PET-OMat-S (machine-learned potential) predicts that TaIrSn (space group F-43m) has a mean atomic volume of 20.1 Å^3/atom.
r²SCAN predicts that Bi2O2Se (space group No. 139) (under uniaxial strain of -1% in the [100] direction) has a computed band gap of 0.81 eV.
MACE-MPA-0 (machine-learned potential) predicts that Ti3Cu (space group No. 123) has a mean atomic volume of 15.9 Å^3/atom. In the lab, Ti3Cu (P4/mmm) shows a volume of 15.53 Å³/atom (diffraction).
HISS gives LaAl2Si2 (space group No. 164) (+3% (0001) biaxial strain) a mean atomic volume of 22.4 Å^3/atom.
optB88-vdW predicts that orthorhombic GeS (space group No. 62) (applied [010]–[100] shear of +1.5%) has a lowest optical-branch frequency at the BZ center (negative for an imaginary mode) of 41.60 cm⁻¹.
SevenNet-l3i5 (machine-learned potential) predicts that WCu4Al3 (space group No. 139) has a mean atomic volume of 13.4 Å^3/atom.
HSE06 gives Zr2AlSiGe (space group No. 44) a ΔEf of -0.77 eV/atom.
LDA gives alpha-CF4 (remark: doubtful: the pseudopotential, basis or grid may have caused an error) a mean atomic volume of 10.8 Å^3/atom. In experiments on it, the volume is 13.28 Å³/atom (diffraction).
PBEsol predicts that Nb2Ru (space group No. 164) (at a pressure of 8 GPa) has a mean atomic volume of 15.5 Å^3/atom.
HSE06 predicts that ZnSiF6 (space group No. 148) has a computed band gap of 8.43 eV.
PBEsol predicts that TiPtCoAl (space group No. 216) (remark: not the ground state; without LO-TO splitting) has a highest Γ-point phonon frequency of 307 cm⁻¹.
PBEsol gives SrMgO2 (space group No. 152) a c13 of 56.61 GPa, a c33 of 141.8 GPa, a c44 of 36.33 GPa, a Poisson's ratio (Voigt–Reuss–Hill average) of 0.315, a vL (polycrystal) of 6.050 km s⁻¹ and a speed of sound (shear waves, polycrystal) of 3.144 km s⁻¹.
PET-OMat-S (machine-learned potential) predicts that HfV3Si2C2 (space group No. 156) has a Hill-averaged shear modulus GH of 117.2 GPa, a Hill-averaged Young's modulus of 289.6 GPa, a c11 of 297.6 GPa, a c12 of 101.8 GPa, a c13 of 129.6 GPa and a c33 of 333.6 GPa.
PBEsol predicts that Al2ScSn (space group No. 123) has a ΔEf of -0.39 eV/atom.
PBEsol gives ErInCu4 (space group No. 216) a near-Fermi-level density of states (DOS, window half-width ≈ 0.2 eV) of 1.292 states/eV per atom, a spin polarisation of the electronic states near the Fermi level of -77.56 % and a maximum atom-resolved spin moment of 2.584 μ_B.
HSE06 gives PdNiCuIn (space group I-4m2) a mean atomic volume of 14.3 Å^3/atom.